With r2SCAN, from the Fermi surface, we obtain for orthorhombic CrRh<sub>6</sub>Ga<sub>5</sub> (space group No. 65) a mean plasma frequency of 3.11 eV. With r2SCAN meta-GGA, we obtain for the (101) surface plane of tetragonal Cu<sub>2</sub>BeSiTe<sub>4</sub> (space group No. 121) a surface energy σ of 0.4 J/m². Calculations on TaPd7 (space group C2/m) with r2SCAN meta-GGA yield a magnetic moment of 0.0 Bohr magnetons per atom. With r2SCAN meta-GGA, we obtain for rhombohedral Ca<sub>3</sub>MoO<sub>6</sub> (space group No. 148) a volume per atom of 14 Å3/atom. Calculations on Hg2BeTe3 (space group Cmc21) with evGW0 yield a theoretical energy band gap of 1.3 eV. Calculations on a neutral Cu vacancy in Cu2SiTeS2 (space group Imm2) with r2SCAN meta-GGA yield a change in total supercell magnetisation on introducing a vacancy of 0.00 Bohr magnetons. With r2SCANh, we obtain for BiGa15N16 (space group Im-3m) a magnetic moment of 0.0 Bohr magnetons per atom. With r2SCAN+rVV10, we obtain for the (001) surface plane of monoclinic NaHoO<sub>2</sub> (space group No. 15) (remark: 4f levels left out) a semilocal electron affinity χ = E<sub>vac</sub> − E<sub>C</sub> of 0.03 eV and a VBM depth below vacuum (semi-local functional) of 5.02 eV. Calculations on PaZr2 (space group P6/mmm) with r2SCAN+rVV10 yield a theoretical energy band gap of 0.0 eV. Calculations on tetragonal Ba<sub>2</sub>RuO<sub>5</sub> (space group No. 107) with r2SCAN meta-GGA yield a separation between the STH level and the top of the valence band of 0.67 eV and a self-trapping energy E<sub>ST</sub> of a hole of 0.266 eV. With r2SCAN meta-GGA, we obtain for rhombohedral CdGa<sub>10</sub>O<sub>16</sub> (space group No. 160) a volume per atom of 11 Å3/atom. Calculations on the (10-11) surface of YHf2N3 (space group P-3m1) with DFT (PBEsol) yield a surface energy σ of 2.1 J/m². With the study of doping limits (r2SCAN, against HSE06's band edges), we obtain for LaCoN3 (space group C2/m) an E<sub>C</sub> − E<sub>F</sub> at the n-type doping limit of -0.098 eV and a Fermi-level limit for hole doping, measured upward from the top of the valence band of -0.33 eV. Calculations on CaBiS2I (space group C2/m) with a hybrid's calculation of manganese's light (HSE06 ΔSCF on r2SCAN+U's structure, scaled to measurement) yield a Mn²⁺ photoluminescence (PL) energy of 1.939 eV. Calculations on the (01-12) surface plane of rhombohedral Zr<sub>2</sub>Mn<sub>3</sub>Ir (space group No. 166) with r2SCAN meta-GGA yield a surface energy σ of 2.1 J/m². Calculations on MnFe7(AsO4)8 (space group Pm) with r2SCAN+U yield a D<sub>calc</sub> of 4.33 g/cm3 and a decomposition energy (negative if stable) of 21 meV atom⁻¹. Calculations on orthorhombic MgIrGa (space group No. 24) with r2SCAN meta-GGA yield a shear modulus of 65 GPa and an elastic modulus of 168 GPa. Calculations on monoclinic LaWBO<sub>6</sub> (space group No. 4) with HSE06 hybrid DFT yield a theoretical direct band gap of 5.74 eV and a theoretical SOC-corrected band gap of 5.38 eV. Calculations on Zr2NiAl3 (space group R-3m) with r2SCAN meta-GGA yield a surface energy of the most stable facet and termination of 1.64 J/m² and an electron work function for the energetically most favorable surface orientation and termination of 4.37 eV. With r2SCAN+rVV10, we obtain for monoclinic CsI<sub>4</sub> (space group No. 14) a bulk modulus B of 12 GPa. With r2SCAN meta-GGA, we obtain for a neutral B-site vacancy (V<sub>B</sub>) in monoclinic Sr<sub>3</sub>B<sub>2</sub>S<sub>6</sub> (space group No. 15) (B-rich) an energy of formation of 3.0 eV. Calculations on orthorhombic CdZn<sub>2</sub>Te<sub>2</sub>S (space group No. 36) with r2SCAN+rVV10 yield a m<sub>h</sub>* along the heaviest direction of 1.51 m0, a vertical energy spacing from the valence band edge to the next band below of 0.05 eV, a closest approach in energy of the top valence band to the next lower band around the VBM of 0.02 eV and an abs(E<sub>v</sub>↑ − E<sub>v</sub>↓) of 0.00 eV. Calculations on TiNb3C4 (space group R-3m) with r2SCAN meta-GGA yield a shear modulus of 210 GPa and an elastic modulus of 511 GPa. Calculations on cubic HfFe (space group No. 221) with r2SCAN meta-GGA yield a lowest E<sub>f</sub> (antisite pair) of 3.14 eV.